Simulation summary

We ran r2SCAN on Ca4ZnTa3N8 (space group R-3m) and found that its volume is 12.1 Å³ per atom.
We ran r2SCAN on PtAgIn₄ (space group P4/mmm, #123) and found that its volume is 22.9 Å³ per atom.
We ran r²SCAN+rVV10 on Tl₃CrS₃ (space group P2₁/m, #11) and found that its volume is 23.9 Å³ per atom.
When NiPt₁₂O₁₆ (space group P1̄, #2) is calculated with r²SCAN+U, the volume is 12.2 Å³ per atom.
We ran r2SCAN on VNiPd (space group Pmmn, #59) and found that its volume is 12.8 Å³ per atom.
We ran r2SCAN on La₂Pt₂Ga (space group C2/c, #15) and found that its volume is 22.8 Å³ per atom.
We ran r²SCAN+rVV10 on C₁₃H₁₅N₃O₂ (space group P2₁/m, #11) and found that its volume is 8.6 Å³ per atom.
When Pb4Sn2Ta2O13 (space group Imm2) is calculated with r2SCAN, the volume is 14.3 Å³ per atom.
When Pt₅ZnBi (space group P4/mmm, #123) is calculated with r2SCAN, the volume is 17.4 Å³ per atom.
We ran r2SCAN on Na₅GaSn₂ (space group P2₁/m, #11) and found that its volume is 30.4 Å³ per atom.
We ran r2SCAN on Ru₃Al₂B₂ (space group Cmmm, #65) and found that its volume is 11.1 Å³ per atom.
When TiMn₃Ir₂Al₂ (space group P4̄m2, #115) is calculated with r2SCAN, the volume is 14.1 Å³ per atom.
When HfTiCSe (space group R3m, #160) is calculated with r2SCAN, the volume is 14.7 Å³ per atom.
We ran r2SCAN on La2AgZn4Ge3 (space group P-4m2) and found that its volume is 19.8 Å³ per atom.
We ran r2SCAN on InGa₄Al (space group C2/m, #12) and found that its volume is 19.9 Å³ per atom.
We ran r2SCAN on Fe2Pd6Al (space group Fmmm) and found that its volume is 14.3 Å³ per atom.
When NpZrO3 (space group Pmc21) is calculated with r²SCAN+U, the volume is 13.4 Å³ per atom.
We ran r2SCAN on Mg₃PdPt₁₂ (space group P4/mmm, #123) and found that its volume is 15.2 Å³ per atom.
When Sc5IrAl4 (space group P4/mmm) is calculated with r2SCAN, the volume is 18.6 Å³ per atom.
When La₅Au₃ (space group C2/m, #12) is calculated with r2SCAN, the volume is 30.1 Å³ per atom.
When HfSnTe3 (space group Pnma) is calculated with r²SCAN+rVV10, the volume is 32.8 Å³ per atom.
We ran r2SCAN on Ti4Zn2O (space group Fd-3m) and found that its volume is 13.7 Å³ per atom.
We ran r2SCAN on LaCo₂As₂ (space group P4/nmm, #129) and found that its volume is 16.7 Å³ per atom. When LaCo2As2 (I4/mmm) is measured, the volume is 17.21 Å³/atom (298 K, diffraction).
When MgPuF₅ (space group C2/c, #15) is calculated with r²SCAN+U, the volume is 15.3 Å³ per atom.